- ordered MgS0.6Se0.4 (I-4m2): r2SCAN (remark: without LO-TO splitting) top optical phonon 391 cm-1
- wurtzite BN, shear strain of +2.25% between the [1-100] and [11-20] directions: LDA (remark: without LO-TO splitting) top optical phonon 1139 cm-1; vs lab value: unstrained BN (hexagonal, AA' stacking, P63/mmc): highest zone-centre phonon = 1367 cm⁻¹ (infrared spectroscopy)
- Ni2PdZn3 (P4/mmm): MACE-MPA-0 (machine-learned potential) (remark: without LO-TO splitting) top optical phonon 202 cm-1
- W2ZnO4 (Fd-3m): PET-MAD-S 1.6 (machine-learned potential) (remark: without LO-TO splitting) top optical phonon 713 cm-1
- ordered In0.25Ga0.25Al0.5Sb (P-4m2), at 1 GPa: PET-OMAD-S+D3(BJ) (machine-learned potential) (remark: without LO-TO splitting) top optical phonon 340 cm-1
- α-TeO2 (P4_12_12): PBEsol (remark: without LO-TO splitting) top optical phonon 723 cm-1; vs lab value: highest zone-centre phonon = 786 cm⁻¹ (single crystal, 85 K, Raman scattering)
- ordered InTa0.5Nb0.5O4 (P2), under biaxial strain of +0.75% in the (010) plane: r2SCAN (remark: without LO-TO splitting) top optical phonon 808 cm-1
- CsSnH (Ama2): r2SCAN (remark: without LO-TO splitting) top optical phonon 1567 cm-1
- LaYO3 (P-6m2): PBEsol (remark: without LO-TO splitting) top optical phonon 608 cm-1
- O3-type NaCoO2, under biaxial strain of -1% in the (0001) plane: PBEsol (remark: without LO-TO splitting) top optical phonon 586 cm-1; vs lab value: unstrained NaCoO2 (alpha, three-layer hexagonal cell, R-3m): highest zone-centre phonon = 586.4 cm⁻¹ (powder, 300 K, Raman)
- Ge2P2Te5 (P-3m1): LDA (remark: without LO-TO splitting) top optical phonon 275 cm-1
- Ti4TaCo3 (P4/mmm): PBEsol (remark: without LO-TO splitting) top optical phonon 323 cm-1
- ordered Cd0.5Hg0.25Zn0.25Se0.75S0.25 (Pmm2), under biaxial strain of +2.4% in the (001) plane: HSE06 (remark: without LO-TO splitting) top optical phonon 264 cm-1
- anti-NiAs-type NbN, under biaxial strain of -0.5% in the (11-20) plane: HSE06 (remark: without LO-TO splitting) top optical phonon 702 cm-1
- Sr6ZrO8 (Fm-3m): rigid-ion Morse (force field) (remark: without LO-TO splitting) top optical phonon 682 cm-1
- CdBe2S2Se (C222): PBEsol (remark: without LO-TO splitting) top optical phonon 580 cm-1
- MgLaAg2Hg2 (P-3m1): PBEsol (remark: without LO-TO splitting) top optical phonon 200 cm-1
- KGdTe2 (R-3m): PET-OMat-S (machine-learned potential) (remark: without LO-TO splitting) top optical phonon 140 cm-1
- CdBeSSe (P3m1): r2SCAN (remark: without LO-TO splitting) top optical phonon 610 cm-1
- BaSb2O6 (P4/mmm): HSE06 (remark: without LO-TO splitting) top optical phonon 943 cm-1
- AgTlS (P4/nmm): rev-vdW-DF2 (remark: without LO-TO splitting) top optical phonon 222 cm-1
- LuAlCO (P6_3mc): vdW-DF2 (remark: without LO-TO splitting) top optical phonon 756 cm-1
- BaGeN (R-3m): PBEsol (remark: without LO-TO splitting) top optical phonon 315 cm-1
- V5Al (Cmmm), at 10 GPa: PET-OMat-S (machine-learned potential) (remark: without LO-TO splitting) top optical phonon 422 cm-1